Simulation summary

Task: estimate the the study of adsorption in BEEF-vdW (on RPBE's structures) result for the Ti6SiN4 (130) surface (No. 63).
Answer: standard deviation of the hydrogen adsorption energy over the BEEF-vdW ensemble 0.09 eV

Task: estimate the DFT-r2SCAN result for VIrGe (No. 216).
Answer: ΔH_f -0.56 eV per atom

Task: estimate the DFT-r2SCAN result for GdAcUO6 (No. 11).
Answer: B_0 152 GPa

Q: What does DFT-r2SCAN give for LiNb8B3O8 (P-3m1)?
A: The density is 5.86 g cm⁻³, the E_compound − E_competing phases is 280 meV atom⁻¹, the atomization energy per atom is 6.51 eV per atom and the DOS at the Fermi level is 0.55 per eV per atom.

Q: What does DFT-HSE06 give for As2Se3 (No. 18)?
A: The theoretical band gap E_g is 1.79 eV.
When As2Se3 (amorphous) is measured, the optical gap is 1.8 eV (300 K, optical absorption).

Task: estimate the r2SCAN+U (on a learned potential's structures, which DFT didn't relax again where its forces were small, with any size correction from that potential's own relaxations) result for Mg15V2O18 (No. 12).
Answer: E_m (Cu_i, lowest-barrier path) 3.43 eV

Task: estimate the DFT-PBEsol result for SnV2CS2 (No. 164).
Answer: cell volume per atom 14.8 Å³ per atom

Q: What does DFT-r2SCAN give for Pt2AgAu3 (No. 38)?
A: The density is 18.07 g cm⁻³, the E_compound − E_competing phases is 39 meV atom⁻¹, the atomization energy per atom is 4.08 eV per atom and the DOS at the Fermi level is 0.41 per eV per atom.

Q: What does r2SCAN+rVV10 give for Ca4Zn4As2Te3Se2 (No. 164)?
A: The G-modulus is 24 GPa and the Young's modulus is 60 GPa.

Q: What does DFT-r2SCAN give for MoPd2 (No. 194)?
A: The theoretical band gap E_g is 0.00 eV.

Q: What does DFT-r2SCAN give for RaBa23Bi15O60(NO4) (R3m)?
A: The magnetic moment is 0.00 Bohr magnetons per atom.

Task: estimate the DFT-r2SCAN result for Cs2Ga2O(BO3)2 (P21/c).
Answer: density 4.22 g cm⁻³, E_compound − E_competing phases -33 meV atom⁻¹ and atomization energy per atom 5.35 eV per atom

Q: What does r2SCAN+U give for La12CuNi5O24 (No. 2) (remark: the magnetic order is undecided)?
A: The site magnetic moment (max.) is 1.61 μ_B, the magnetisation μ_0M is 0.02 T and the ferromagnetic stabilization energy relative to the lowest competing magnetic order is -75 meV per magnetic atom.

Q: What does DFT-HSE06 give for In7Ga8Al16IrO48 (No. 1)?
A: The theoretical band gap E_g is 2.65 eV.

Q: What does DFT-HSE06 give for Y7BiCu16O32 (No. 3)?
A: The magnetic moment is 0.00 Bohr magnetons per atom.

Task: estimate the DFT-HSE06 result for Be8Hf9Te8 (No. 164).
Answer: theoretical band gap E_g 0.00 eV

Q: What does DFT-r2SCAN give for Sr29La2O32 (C2/m) (elements: metals)?
A: The minimum anti-site pair energy is 0.13 eV.

Q: What does DFT-r2SCAN give for Hf9Ti3Os8Pd8 (No. 12)?
A: The B_0 is 208 GPa.

Task: estimate the r2SCAN+rVV10 result for Ba2CaB2N4 (No. 12).
Answer: density 4.25 g cm⁻³, E_compound − E_competing phases -2 meV atom⁻¹ and atomization energy per atom 5.59 eV per atom

Task: estimate the DFT-r2SCAN result for CaGd3Tb4N8 (No. 139).
Answer: G-modulus 103 GPa and Young's modulus 254 GPa

Q: What does r2SCAN+U give for sarcopside-type Ni3(PO4)2?
A: The theoretical band gap E_g is 3.91 eV.
Measurements on Ni3(PO4)2 (P21/c) find a band gap of 4.74 eV (powder, diffuse reflectance).

Q: What does DFT-HSE06 give for h-MgO (P63/mmc)?
A: The theoretical E_g (direct) is 5.05 eV, the density is 3.04 g cm⁻³ and the E_compound − E_competing phases is 50 meV atom⁻¹.
As measured, MgO (Fm-3m) has a band gap of 7.7 eV (approximate) and a density of 3.58 g/cm³ (Irtran 5).

Q: What does r2SCAN+U+rVV10 give for FeAsO3(SO4) (No. 147)?
A: The G-modulus is 43 GPa and the Young's modulus is 106 GPa.

Q: What does r2SCAN+rVV10 give for Be2SiS4 (No. 82)?
A: The ΔH_f is -0.99 eV per atom.